When C<sub>2</sub>PbSi [P3m1, trigonal] (-1% biaxial strain in the (0001) plane) is calculated with PBEsol, the total energy per atom referenced to zero strain is 3.249 meV atom⁻¹ and the average in-plane stress (tensile positive) is -3.682 GPa.
When raspite (PbWO4) [P21/c] (+0.5% uniaxial strain along [100]) is calculated with PBE, the unit-cell edge length a is 5.726 Å, the length of lattice vector b is 5.073 Å, the unit-cell parameter c is 13.91 Å, the density is 7.944 g cm⁻³, the mean nearest-neighbour distance is 1.943 Å and the distance from tungsten to the closest atom in its first coordination shell is 1.792 Å. Measurements on PbWO4 (P21/c) find a = 5.566 Å (single crystal, single-crystal X-ray diffraction, on the paper's own axes). Measurements on unstrained PbWO4 (raspite, P21/c) find a density of 8.46 g/cm³ (natural mineral, specific gravity).
When antimony(III) telluride [R-3m, rhombohedral] is calculated with PBE+D3, the atomic volume is 33.0 Å³ per atom. Measurements on Sb2Te3 (R-3m) find a volume of 31.24 Å³/atom (diffraction).
We ran PET-OMat-S (machine-learned potential) on HgSeTe<sub>3</sub>Zn<sub>3</sub> [R3m, rhombohedral] and found that its incompressibility is 41 GPa.